Calculated properties

mBJ run on Bi₂MoO₆ (No. 136), tin replacing bismuth (Sn_Bi), with 25% tin finished: calculated width of the largest electronic gap close to EF = 0.448 eV, calculated energy separation between the highest filled and lowest empty states = 0.143 eV [experimental value: undoped Bi2MoO6 (orthorhombic Aurivillius, Pca21): band gap 2.56 eV (powder, UV-vis diffuse reflectance)]
HSE06 run on wurtzite-stannite Cu₂CdSiSe₄, tin replacing silicon (Sn_Si), 1 out of 4 finished: calculated width of the largest electronic gap close to EF = 1.328 eV, calculated energy separation between the highest filled and lowest empty states = 1.328 eV